Within PBEsol0, LaScIn2O6 [R-3] (+1.6% [11-20] uniaxial strain) is found to have a theoretical minimum direct energy gap of 5.078 eV. ordered In0.4Al0.6N [R-3m] (+2% [11-20] uniaxial strain) was studied in HSE06, where its theoretical minimum direct energy gap equals 3.549 eV. orthorhombic antimony selenide ((010) plane strained biaxially by -3%) was studied in GW (G0W0 from HSE06), where its theoretical minimum direct energy gap equals 1.377 eV. When unstrained Sb2Se3 (orthorhombic, Pnma) is measured, the smallest direct gap is 1.17 eV (298 K). silica [Ama2] was studied in HSE06, where its theoretical minimum direct energy gap equals 7.471 eV. As measured, SiO2 (P42/mnm) has an optical gap of 8.75 eV (single crystal, 290 K, optical absorption threshold). Within HSE06, ordered Ba0.25Ca0.75S [P4/mmm] (under 2 GPa pressure) is found to have a theoretical minimum direct energy gap of 3.076 eV. Within HSE06, Ba2AgAuO4 [C2/m] is found to have a theoretical minimum direct energy gap of 2.298 eV. BeZnO2 [I-42d] (+0.5% biaxial strain in the (100) plane) was studied in HSE06, where its theoretical minimum direct energy gap equals 4.574 eV. PbTi2O5 [Pmmn] (under 3 GPa pressure) was studied in evGW0@PBEsol, where its theoretical minimum direct energy gap equals 4.615 eV. Within HSE06, LiHg2BSe4 [I-4] ((001) plane strained biaxially by +3%) is found to have a theoretical minimum direct energy gap of 1.344 eV, an energy relative to the unstrained structure of 8.587 meV atom⁻¹ and a direction-averaged in-plane stress σip (positive for tension) of 1.921 GPa. Within r2SCAN+SOC, SbNbO4 [Cmc21] ((001) plane strained biaxially by +0.8%) is found to have a theoretical minimum direct energy gap of 2.747 eV. Experiment gives unstrained SbNbO4 (Pna21) a band gap of 3.1 eV (powder, diffuse reflectance). InGa2Al3As4Sb2 [Cm] (+1.5% uniaxial strain along [100]) was studied in HSE06, where its theoretical minimum direct energy gap equals 0.774 eV. Within r2SCANh, 1T-tin disulfide is found to have a theoretical minimum direct energy gap of 2.847 eV. When it is measured, the smallest direct gap is 2.88 eV (CdI2 type, single crystal, forbidden direct transitions, optical absorption). Within rVV10, Ca2Zn3O5 [R3m] is found to have a theoretical minimum direct energy gap of 1.181 eV. Within HSE06, Ag2GeTe2Se [Cmc21] is found to have a theoretical minimum direct energy gap of 0.766 eV and a hole effective mass (harmonic mean over directions) of 0.700 mₑ. Within QSGW, ordered In0.25Al0.75As0.25Sb0.75 [Cm] (under 3 GPa pressure) is found to have a theoretical minimum direct energy gap of 1.534 eV. Sr4BaS5 [I4/mmm] was studied in PBEsol, where its theoretical minimum direct energy gap equals 2.174 eV. Within LDA, B5P3Sb2 [R3m] (remark: doubtful: the gap is so narrow that the bands may be crossed or inverted) is found to have a theoretical minimum direct energy gap of 1.222 eV. LaAlTa2O8 [Cmmm] was studied in HSE06, where its theoretical minimum direct energy gap equals 4.233 eV. zinc-blende MgSe [F-43m] (+1.6% biaxial strain in the (001) plane) was studied in DD-r2SCANH, where its theoretical minimum direct energy gap equals 4.352 eV. Measurements on unstrained MgSe (zincblende, F-43m) find a band gap of 4.0 eV. palladium tetrafluoride [Fdd2] was studied in HISS, where its theoretical minimum direct energy gap equals 3.977 eV. B1 beryllium oxide was studied in LDA, where its theoretical minimum direct energy gap equals 8.759 eV. In experiments on BeO (P63mc), the band gap is 10.5 eV. SrCaNBr [P-3m1] was studied in HSE06, where its theoretical minimum direct energy gap equals 3.157 eV. lutetium tantalate [I41/a] (constrained to the LuVO4 lattice) was studied in RS-DDH+SOC, where its theoretical minimum direct energy gap equals 6.821 eV. Within LDA, sodium diselenide [P63/mmc] is found to have a theoretical minimum direct energy gap of 0.312 eV.